DFT results

half-Heusler LiInSi was studied in DFT-PBEsol, where its volume per atom equals 20 Å³ per atom.

Within DFT-r2SCAN, silicon-II is found to have a volume per atom of 15 Å³ per atom. In experiments on Si (Fd-3m), the volume is 20.02 Å³/atom (diffraction).

SrCu2P2 [I4/mmm] was studied in DFT-PBEsol, where its volume per atom equals 16 Å³ per atom.

Li2AgSn [F-43m] was studied in DFT-PBEsol, where its volume per atom equals 17 Å³ per atom. As measured, it has a volume of 17.58 Å³/atom (diffraction).

Within DFT (LDA), Nb7Au [Im-3m] is found to have a volume per atom of 17 Å³ per atom.

Sc4Cu3Au [Im-3m] was studied in DFT-r2SCAN, where its volume per atom equals 18 Å³ per atom.

Within DFT-PBEsol, KSe3Br [R3m] is found to have a volume per atom of 33 Å³ per atom.

Within DFT-PBE, Ta2NbN3 [P-62m] is found to have a volume per atom of 12 Å³ per atom.